orthorhombic Sb2TeSe2 (Pnma, #62) / r2SCAN+rVV10 / volume per atom: 29.4 Å³/atom [measured: Sb2TeSe2 (R3m): volume 28.79 Å³/atom (diffraction)]